How well do first-principles methods describe SbTeI (C2/m)?

### Volume
| source | value | notes |
|---|---|---|
| LDA | 32.95 Å³/atom | calculated |
| AM05 | 39.17 Å³/atom | calculated |
| rev-vdW-DF2 | 35.47 Å³/atom | calculated |
| PBE0 | 38.21 Å³/atom | calculated |
| PBE | 39.76 Å³/atom | calculated |
| HSE06 | 38.43 Å³/atom | calculated |
| r2SCAN | 37.79 Å³/atom | calculated |
| SCAN | 36.96 Å³/atom | calculated |
| r2SCAN-L | 38.85 Å³/atom | calculated |
| r2SCAN+D4 | 36.27 Å³/atom | calculated |
| PBEsol | 34.38 Å³/atom | calculated |
| BEEF-vdW | 40.48 Å³/atom | calculated |
| LAK | 40.07 Å³/atom | calculated |
| revPBE+D3 | 33.16 Å³/atom | calculated |
| expt. | 34.63 Å³/atom | diffraction |

### Formation energy
| source | value | notes |
|---|---|---|
| r2SCANh | -0.27 eV/atom | calculated |
| OFR2 | -0.235 eV/atom | calculated |
| r2SCAN+rVV10 | -0.262 eV/atom | calculated |
| LDA | -0.213 eV/atom | calculated |
| PBE | -0.235 eV/atom | calculated |
| r2SCAN | -0.266 eV/atom | calculated |
| vdW-DF-cx | -0.223 eV/atom | calculated |
| HSE06 | -0.258 eV/atom | calculated |
| HSE06+D3 | -0.243 eV/atom | calculated |
| PBEsol | -0.222 eV/atom | calculated |
| PBE+D3 | -0.223 eV/atom | calculated |
| vdW-DF3-opt2 | -0.224 eV/atom | calculated |
| revPBE+D3 | -0.218 eV/atom | calculated |
| PBE0 | -0.263 eV/atom | calculated |
| expt. | -55.9 kJ/mol, or -0.193 eV per atom | formation enthalpy, at 298 K, by electromotive force measurements |